{"compound": "ZnO", "space_group": "F-43m", "method": "PET-OMAD-S (machine-learned potential)", "G_VRH [GPa]": 38.50, "Young's modulus (Voigt–Reuss–Hill average) [GPa]": 106.0, "elastic modulus C11 [GPa]": 169.3, "elastic modulus C12 [GPa]": 129.8, "elastic modulus C44 [GPa]": 60.05, "Poisson's ratio (Voigt–Reuss–Hill average)": 0.376, "expt.": "ZnO (P63mc): Young's modulus 124 GPa (298 K); ZnO (zincite, P63mc): shear modulus 44.2 GPa (polycrystal, 298 K, 99% dense, ultrasonic interferometry), Poisson's ratio 0.357 (polycrystal, 298 K, 99% dense, ultrasonic interferometry)"}
{"compound": "NaTl-type CdLi", "space_group": "Fd-3m", "method": "PW91", "DOS within ~0.2 eV of EF [states/eV per atom]": 0.340, "average Fermi velocity [10⁵ m/s]": 10.06}
{"compound": "AlBaGe", "space_group": "P-6m2", "method": "PBEsol", "calculated band-gap energy [eV]": 0.00, "expt.": "band gap 0 eV (a metal, no gap)"}
{"compound": "WHfC2", "space_group": "P-3m1", "system": "at the lattice parameters of HfTaC2", "method": "PBE", "DOS within ~0.2 eV of EF [states/eV per atom]": 0.413, "average Fermi velocity [10⁵ m/s]": 3.763}
{"compound": "BN", "space_group": "F-43m", "system": "+3% biaxial strain in the (110) plane", "method": "PBEsol", "density [g/cm^3]": 3.329, "mean NN distance [Å]": 1.572, "shortest B–X distance (X in the first shell) [Å]": 1.572, "distance from B to its farthest first-shell neighbor [Å]": 1.609, "perpendicular strain ε⊥ along the (110) normal [%]": -0.600, "expt.": "unstrained BN (zincblende, F-43m): density 3.45 g/cm³ (298 K)"}
{"compound": "BAlN2", "space_group": "P-4m2", "method": "PBE", "cell volume per atom [A^3/atom]": 8.2}
{"compound": "YNaSe2", "space_group": "R-3m", "system": "at the lattice parameters of NaYS2", "method": "HSE06@PBE", "calculated minimum vertical band gap [eV]": 3.534}
{"compound": "Ir", "system": "under 12 GPa", "method": "r2SCAN", "calculated band-gap energy [eV]": 0.00, "expt.": "Ir (fcc, Fm-3m) at ambient pressure: band gap 0 eV (a metal, no gap)"}
{"compound": "antifluorite Li2Se", "space_group": "Fm-3m", "method": "CHGNet 0.3.0 (machine-learned potential)", "cell volume per atom [A^3/atom]": 18.0, "expt.": "volume 18.05 Å³/atom (diffraction)"}
{"compound": "B1 TiC", "system": "(110) biaxial strain, ε = -0.8%", "method": "PBEsol", "ρ(300 K) [μΩ·cm]": 11.8, "expt.": "unstrained TiC (NaCl type, Fm-3m): resistivity 52 μΩ cm (298 K)"}
{"compound": "infinite-layer CuCaO2", "system": "under 10 GPa", "method": "PBE+D3", "DOS within ~0.2 eV of EF [states/eV per atom]": 0.174, "average Fermi velocity [10⁵ m/s]": 6.673}
{"compound": "K4HF3", "space_group": "Pm-3m", "method": "PBEsol", "cell volume per atom [A^3/atom]": 19.0}
{"compound": "MgO", "space_group": "Fm-3m", "system": "+4.5% shear strain between [001] and [110]", "method": "SevenNet-l3i5 (machine-learned potential)", "E_strained − E_unstrained [meV atom⁻¹]": 7.090, "τ [GPa]": 5.285}
{"compound": "Cu2SnSb", "space_group": "P-6m2", "method": "PBEsol", "resistivity–mean free path product in the basal plane [10⁻¹⁶ Ω m²]": 9.165, "ρ × λ parallel to the c axis [10⁻¹⁶ Ω m²]": 11.52}
{"compound": "AlSb", "system": "-3% strain applied along the [110] axis", "method": "GW (G0W0@PBE)", "calculated band-gap energy [eV]": 1.43, "expt.": "unstrained AlSb (zincblende, F-43m): band gap 1.65 eV"}
{"compound": "CsCdH3", "space_group": "Pm-3m", "method": "PBE+D3", "cell volume per atom [A^3/atom]": 15.9}